{"formula": "InGa2AlSb4", "sg": "No. 25", "case": "under biaxial strain of -2.25% in the (100) plane", "xc": "HSE06@PBE", "calculated smallest direct gap [eV]": 0.852}
{"formula": "CaF2", "sg": "No. 136", "xc": "vdW-DF", "volume [Å³/atom]": 16.6, "experiment": "CaF2 (Fm-3m): volume = 13.58 Å³/atom (diffraction)"}
{"formula": "Zn2Hg2S3Se", "sg": "No. 25", "case": "+1.6% [100] uniaxial strain", "xc": "PBE+D3(BJ)", "calculated smallest direct gap [eV]": 0.254}
{"formula": "LaAlH6", "sg": "R-3m", "case": "+1% biaxial strain in the (0001) plane", "xc": "PBEsol", "volume [Å³/atom]": 9.5}
{"formula": "HfZrSiGe", "sg": "No. 51", "xc": "PBE", "energy of formation [eV/atom]": -0.52}
{"formula": "NaWOH3", "sg": "No. 2", "xc": "WC", "volume [Å³/atom]": 10.4}
{"formula": "GeSi2O6", "sg": "No. 5", "case": "under biaxial strain of +0.75% in the (001) plane", "xc": "rigid-ion Morse (force field)", "energy relative to the unstrained cell [meV/atom]": 0.342, "mean in-plane stress, positive in tension [GPa]": 0.535}
{"formula": "RhCo", "sg": "No. 227", "xc": "PBE", "remark": "doubtful: it includes the strain energy of another functional's geometry", "energy relative to the R-3m order [meV/atom]": -12.81}
{"formula": "Sn2CGe", "sg": "P-4m2", "xc": "r2SCAN", "bulk modulus [GPa]": 80}
{"formula": "Ti4AlGeC2", "sg": "No. 187", "case": "+2.4% biaxial strain in (0001), no Poisson relaxation", "xc": "PET-OMat-S (machine-learned potential)", "energy relative to the unstrained cell [meV/atom]": 17.10, "mean in-plane stress, positive in tension [GPa]": 7.856}
{"formula": "SnSi2Ge3", "sg": "No. 156", "xc": "PBE+SOC", "density of states within about 0.2 eV of the Fermi level [states/eV per atom]": 0.028}
{"formula": "PdCdSi", "sg": "No. 69", "case": "P = 3 GPa", "xc": "PBE", "density of states within about 0.2 eV of the Fermi level [states/eV per atom]": 0.325}
{"formula": "Cu2SeBr2", "sg": "Pmmm", "case": "at 4 GPa", "xc": "LDA", "remark": "doubtful: it relaxed to a cell whose proportions differ from the given one's by over 8%", "density of states within about 0.2 eV of the Fermi level [states/eV per atom]": 0.696}
{"formula": "InGaAs2", "sg": "P3m1", "case": "-3% biaxial strain in the (10-10) plane, other dimensions held", "xc": "PBE", "remark": "without LO-TO splitting", "top optical phonon [cm-1]": 255}
{"formula": "Ta2Nb2VN5", "sg": "C2/m", "xc": "SevenNet-l3i5 (machine-learned potential)", "energy of formation [eV/atom]": -0.96}
{"formula": "Mg3ZnO4", "sg": "Cmmm", "case": "+0.5% uniaxial strain along [100]", "xc": "PBE", "energy relative to the unstrained cell [meV/atom]": 0.157, "uniaxial stress, positive in tension [GPa]": 1.228}
{"formula": "V3W4N7", "sg": "No. 156", "case": "+1.6% [0001] uniaxial strain", "xc": "PBEsol", "calculated band gap [eV]": 0.00}
{"formula": "TiFePt3Ni3", "sg": "No. 115", "case": "same cell size and shape as CoFePt3Ni3", "xc": "PBEsol", "density of states within about 0.2 eV of the Fermi level [states/eV per atom]": 0.556, "spin polarisation near the Fermi level [%]": -58.60, "largest spin moment on one atom [μB]": 3.142}
{"formula": "LuBiAl2O6", "sg": "No. 123", "xc": "MACE-MPA-0 (machine-learned potential)", "remark": "without LO-TO splitting", "top optical phonon [cm-1]": 762}
{"formula": "MnFe6Co", "sg": "No. 123", "case": "P4/mmm site ordering, fraction of unlike pairs = 100%", "xc": "LDA", "remark": "doubtful: it includes the strain energy of another functional's geometry", "energy relative to the P4/mmm order with 0% unlike pairs [meV/atom]": 6.650}
{"formula": "alpha-Mg3Sb2", "xc": "PBEsol", "remark": "doubtful: the gap is so narrow that the bands may be inverted", "hole mass (harmonic mean over directions) [m_e]": 0.173, "experiment": "hole mass = 0.57 m_e (approximate)"}
{"formula": "TiBi2AlO6", "sg": "No. 146", "case": "applied [11-20]–[0001] shear of +1.5%", "xc": "PET-OMat-S (machine-learned potential)", "energy relative to the unstrained cell [meV/atom]": 0.390, "shear stress [GPa]": 0.676}
{"formula": "CdHgZn2S4", "sg": "P3m1", "xc": "MACE-MPA-0 (machine-learned potential)", "elastic constant C44 [GPa]": 17.05, "Poisson's ratio (Hill average)": 0.339, "longitudinal speed of sound in a polycrystal [km/s]": 4.062, "transverse speed of sound in a polycrystal [km/s]": 2.006, "elastic Debye temperature [K]": 234.6}
{"formula": "ThIrCd", "sg": "No. 189", "xc": "LAK", "density of states within about 0.2 eV of the Fermi level [states/eV per atom]": 0.712}